Computed values

DFT (r2SCAN) gives Ti6AgIn [Pm-3] an E_form of -0.1 eV per atom.
DFT (r2SCAN) gives B19 TiAu [Pmma] (-3% biaxial strain in the (100) plane) (remark: without LO-TO splitting) an ω_max(Γ) of 239 cm^-1.
DFT (r2SCAN) gives CuPdAg4 [C2/m] a lowest optical-branch frequency at the BZ center (negative for an imaginary mode) of 66.08 cm^-1.
In experiments on unstrained Li2O (antifluorite, Fm-3m), the highest zone-centre phonon is 520 cm⁻¹ (powder, Raman spectroscopy). DFT (r2SCAN) predicts that Li2O [Fm-3m] (+4.5% uniaxial strain along [001], other dimensions held) (remark: without LO-TO splitting) has an ω_max(Γ) of 542 cm^-1.
PET-OMAD-S (machine-learned potential) gives AgMg4Pt3Sb4 [P-43m, cubic] a cell volume per atom of 21 Å3/atom.
DFT (r2SCAN) gives Al2GaP3 [Immm, orthorhombic] (lattice parameters set to GaAl2As3 values) a density of states within about 0.2 eV of the Fermi energy of 0.475 states/eV per atom.
DFT (PBEsol) predicts that ordered Cs0.5Rb1.5S [P-4m2, tetragonal] has a static dielectric constant κ of 7.
TM gives BaGa2NiRh [I-4m2, tetragonal] a cell volume per atom of 20 Å3/atom.
hybrid DFT (HSE06) predicts that SrGeBr6 [Fm-3m] (remark: doubtful) has a mh* (harmonic average over directions) of 1.611 m_0.
SG4 predicts that Mg2ScSn [P4/mmm, tetragonal] ((001)-plane biaxial strain: +1.2%) has a lowest optical-branch frequency at the BZ center (negative for an imaginary mode) of 143.0 cm^-1.
HSEsol gives BePbSb2 [I-42d] (+2% biaxial strain in the (100) plane) a density of states within about 0.2 eV of the Fermi energy of 0.041 states/eV per atom, a strain-induced change in total energy of 5.654 meV atom⁻¹ and a ⟨σ∥⟩ (tension positive) of 1.560 GPa.
PBEsol+DMFT gives CaCdCu4O6 [Pmm2, orthorhombic] ((100)-plane biaxial strain: -3%) a largest paramagnetic-state d-shell local moment at long times of 0.837 Bohr magnetons and a largest instantaneous d-shell moment m_inst of 0.935 Bohr magnetons.
DFT (r2SCAN) predicts that Al3AuMg2 [R-3m, rhombohedral] (remark: doubtful) has a product of resistivity and electron mean free path along the c direction of 12.07 10⁻¹⁶ Ω m².
SG4 predicts that sodium hexafluorostannate(IV) [P-31m, trigonal] (remark: without LO-TO splitting) has an ω_max(Γ) of 545 cm^-1.
TASK predicts that Zn8SeTe7 [P3m1] has a computed lowest direct bandgap of 1.977 eV.
DD-PBE0+SOC predicts that BrS4Sb2Sc [C2/m, monoclinic] has a computed lowest direct bandgap of 2.000 eV.
DFT (PBEsol) gives AsGaN3Sc3 [P3m1, trigonal] (remark: without LO-TO splitting) an ω_max(Γ) of 617 cm^-1.
HISS gives Ta4NbMoC3 [P3m1] (remark: doubtful: the k-mesh, or the interpolation on it, may be too coarse) a density of states within about 0.2 eV of the Fermi energy of 0.244 states/eV per atom.
DFT (LDA) predicts that BaOSb2Sr3 [I4mm, tetragonal] has a cell volume per atom of 30 Å3/atom.
rev-vdW-DF2 gives TaNi3 [Pm-3n] an E_form of -0.3 eV per atom.
DFT (PBEsol) predicts that Zr2TiAu [P4/mmm] has a density of states within about 0.2 eV of the Fermi energy of 0.872 states/eV per atom, a Fermi velocity averaged over the Fermi surface of 2.575 10⁵ m/s, a Voigt–Reuss–Hill shear modulus of 41.44 GPa, a Hill Young's modulus EH of 112.0 GPa, a c11 of 182.0 GPa and a c12 of 69.01 GPa.
PBE0 gives La2MgO6Ti [R-3, rhombohedral] a computed lowest direct bandgap of 5.844 eV.
HSEsol gives ordered Ta0.5Nb0.5TiC [P3m1, trigonal] (lattice parameters set to TaNbMo2C2 values) a density of states within about 0.2 eV of the Fermi energy of 0.759 states/eV per atom.
MACE-MPA-0 (machine-learned potential) predicts that Ag4Au3 [Immm, orthorhombic] (under uniaxial strain of +1.2% in the [010] direction) has a lowest optical-branch frequency at the BZ center (negative for an imaginary mode) of 31.78 cm^-1.